DFT results

r²SCAN+U predicts that Y3VO6 (R-3) has an atomic volume of 13.6 Å³/atom.

r²SCAN predicts that CaZnF4 (I41/a) has an atomic volume of 12.7 Å³/atom. Measurements on CaZnF4 (I41/a) find a volume of 13.00 Å³/atom (diffraction).

r²SCAN predicts that FeAl6Ge2 (P-62m) has an atomic volume of 15.8 Å³/atom.

PBEsol predicts that AuGa (Pnma) has an atomic volume of 17.4 Å³/atom. Experimentally, it has a volume of 17.14 Å³/atom (diffraction).

r²SCAN+rVV10 gives ZnAlSbTe (R3m) an atomic volume of 28.7 Å³/atom.

HSE06 gives Zn2SnSiP4 (I-4) an atomic volume of 20.9 Å³/atom.

r²SCAN gives Sm4O4Se3 (Amm2) an atomic volume of 19.2 Å³/atom. In experiments on it, the volume is 19.02 Å³/atom (293 K, diffraction).

r²SCAN predicts that P (P63/mmc) has an atomic volume of 26.6 Å³/atom. As measured, P (Cmce) has a volume of 19.03 Å³/atom (293 K, diffraction).

r²SCAN predicts that K3PtH5 (P4/mbm) has an atomic volume of 17.2 Å³/atom.

r²SCAN gives ordered In0.5Ga1.5O3 (P-1) an atomic volume of 11.4 Å³/atom.

r²SCAN gives Er3Co2Ga4 (P-6) an atomic volume of 17.9 Å³/atom.

r²SCAN gives Mn3Al2Ge (Cmmm) an atomic volume of 13.9 Å³/atom.

r²SCAN+D4 predicts that ZrAsTe (Immm) has an atomic volume of 23.9 Å³/atom.

r²SCAN gives SrCu2Se2 (P-3m1) an atomic volume of 21.0 Å³/atom.

r²SCAN predicts that Ti2In2N (P63/mmc) has an atomic volume of 16.5 Å³/atom.

r²SCAN gives Ag2SiSe3 (P21/c) an atomic volume of 24.4 Å³/atom.